PBE run on tetragonal TiZr3O8 (space group I-42m) finished: volume = 11.3 Å³ per atom
PBE run on WMoTe4 (space group C2/m), sheet, 2 layers finished: computed smallest direct gap = 0.987 eV
PBE run on cubic PdTe2 (space group Pa-3), (001) slab, t_film = 6.6 Å finished: computed band gap = 0.21 eV; vs lab value: bulk PdTe2 (C6, P-3m1): band gap 0 eV (a metal, no gap)
MACE-MPA-0 (machine-learned potential) run on WTeO6 (space group P21) (remark: doubtful) finished: elastic Debye temperature = 540.6 K
r2SCAN run on glaserite-type NaK3Se2O8 (space group P-3m1) finished: lattice constant a = 5.840 Å, lattice constant c = 7.478 Å; vs lab value: a = 5.906, c = 7.552 Å (diffraction)
PBE run on orthorhombic Sn4Pt (space group Ccce), (001) slab, t_film = 12.8 Å finished: density of states within about 0.2 eV of the Fermi level = 0.466 states/eV per atom
r2SCAN run on tetragonal Cu2SrSb2 (space group P4/nmm), neutral Cu monovacancy (5-fold site), 30 atoms per supercell finished: density of states within about 0.4 eV of the Fermi level = 0.321 states/eV per atom
PBE run on tetragonal InTe (space group I4/mcm), (101) slab, t_film = 11.1 Å finished: electron affinity = 4.17 eV
r2SCAN+D3(BJ) run on rhombohedral CdCl2 (space group R-3m), 2D sheet, thickness 1 layer finished: electron effective mass = 0.47 electron masses
PBEsol+D3 run on tetragonal Ga2PAs (space group P-4m2), (100) slab, t_film = 13.7 Å finished: electron affinity = 4.19 eV
PBEsol run on cubic SnAuLi2 (space group F-43m), (110) slab, t_film = 9.1 Å finished: mean distance to the nearest neighbour = 2.683 Å, distance between the film's outermost nuclei = 7.458 Å, shortest distance between two atoms = 2.632 Å
HSE06 run on beta-Ge3N4 (space group P63/m) finished: computed band gap = 3.51 eV
PBE run on layered CoLiO2 (space group R-3m), neutral Co monovacancy, 28 atoms per supercell finished: net spin moment of the cell = 2.998 μB, largest spin moment on one atom = 0.356 μB
PET-OMat-S (machine-learned potential) run on Mo3ReTe8 (space group Pmm2), neutral Mo vacancy (site 3 of 3), 24-atom cell, from the pure elements (remark: doubtful: it includes the strain energy of another functional's geometry) finished: formation energy = 2.72 eV
rigid-ion Morse (force field) run on monoclinic SnSi3O8 (space group C2) finished: volume = 14.8 Å³ per atom
PET-OMAD-S (machine-learned potential) run on InGaSb2 (space group P3m1) finished: shear modulus (Hill average) = 21.20 GPa, Young's modulus (Hill average) = 54.78 GPa, elastic constant C11 = 71.68 GPa, elastic constant C12 = 32.04 GPa, elastic constant C13 = 24.40 GPa, elastic constant C33 = 90.07 GPa